DFT-r2SCAN run on Sn6STe5 (P-3m1), -1.5% biaxial strain in the (10-10) plane (remark: without LO-TO splitting) finished: highest phonon wavenumber at q = 0 (without LO–TO splitting) = 185 1/cm
DFT-PBEsol run on Li2ScYSe4 (P2/m) finished: isotropic aggregate V_S = 2.582 km/s, Debye temperature (elastic) = 308.6 K
B3LYP run on AuCa2Sb (No. 225) finished: theoretical electronic band gap = 0.9 eV
rVV10 run on MoSe6SnW (No. 8) finished: formation enthalpy = -0.3 eV/atom
DFT-r2SCAN run on NaLi2O3 (R32) finished: ε_s = 19
PBEsol+DMFT run on Ti3Mn2Fe (P4/mmm), -3% biaxial strain in the (001) plane finished: largest long-lived d-shell local moment in the paramagnetic state = 0.361 Bohr magnetons, largest unscreened (instantaneous) d-shell local moment = 1.902 Bohr magnetons, ratio of the quasiparticle effective mass to the band mass = 1.342
r2SCAN+D3(BJ) run on Sb2Se2Te (R-3m), -1% uniaxial strain along [11-20] finished: volume = 29 Å³/atom [experiment: unstrained Sb2Se2Te (R3m): volume 28.79 Å³/atom (diffraction)]
DFT-HSE06 run on AuGeTe4 (No. 12), +2.4% biaxial strain in the (010) plane finished: theoretical electronic band gap = 0.0 eV
DFT-PBEsol run on AuKNa2Se2 (No. 58) finished: lowest q = 0 optical phonon frequency ν_opt (minus sign if imaginary) = 35.44 1/cm, mean clamped-ion dielectric constant = 4.783, long-wavelength refractive index n_∞ averaged over polarisation directions = 2.187
PET-OMat-S (machine-learned potential) run on Br3CsGe (No. 62) finished: formation enthalpy = -1.2 eV/atom
vdW-DF3-opt1 run on ordered Ga0.4Al0.6As (No. 8) finished: orientationally averaged effective hole mass (harmonic average) = 0.160 m_0
HSE12s run on Ir2ZnZr (No. 123), +0.75% biaxial strain in the (110) plane finished: density of electronic states g(E) within roughly 0.2 eV on either side of the Fermi level = 0.168 states/eV per atom, average v_F = 5.571 10⁵ m/s, energy difference ΔE with respect to the unstrained lattice = 2.361 meV per atom, direction-averaged in-plane stress σ_ip (positive for tension) = 3.077 GPa
DFT-HSE06 run on Mg3S4Sn (No. 123) finished: volume = 20 Å³/atom
SevenNet-0 (machine-learned potential) run on Hf2NS (No. 194) (remark: without LO-TO splitting) finished: highest phonon wavenumber at q = 0 (without LO–TO splitting) = 374 1/cm
DFT-r2SCAN run on Li2SnSrTe4 (No. 121) finished: formation enthalpy = -1.0 eV/atom
DFT-PBEsol run on CuGeY (No. 186), on the lattice of YAuGe (remark: without LO-TO splitting) finished: highest phonon wavenumber at q = 0 (without LO–TO splitting) = 190 1/cm
DFT-HSE06 run on GeSiN2O (Cc), on the lattice of TiSiN2O finished: theoretical electronic band gap = 4.6 eV
DFT-PBEsol run on ordered Zr0.5Ti1.5Ta (No. 123) finished: second-order elastic constant C33 = 163.7 GPa, second-order elastic constant C44 = 31.40 GPa, direction-averaged Drude plasma frequency = 4.496 eV, ω_p (basal plane) = 4.737 eV, free-carrier plasma energy in the c direction = 3.969 eV, direction-averaged ρλ = 7.538 10⁻¹⁶ Ω m²
DFT-PBEsol run on ordered AlP0.4As0.6 (No. 160) (remark: without LO-TO splitting) finished: highest phonon wavenumber at q = 0 (without LO–TO splitting) = 449 1/cm
optB88-vdW run on Al3AuHf3Si2 (No. 189) finished: density of electronic states g(E) within roughly 0.2 eV on either side of the Fermi level = 0.515 states/eV per atom
DFT-r2SCAN run on NaRbS (No. 216) finished: formation enthalpy = -1.1 eV/atom
HSE03 run on Sn2YZr (No. 6) finished: density of electronic states g(E) within roughly 0.4 eV on either side of the Fermi level = 0.386 states/eV per atom
vdW-DF3-opt1 run on Cu3NbRu3Ta2Ti3 (No. 35) finished: volume = 15 Å³/atom
PET-OMat-S (machine-learned potential) run on N4TaTiZr2 (No. 25) finished: lowest q = 0 optical phonon frequency ν_opt (minus sign if imaginary) = 72.88 1/cm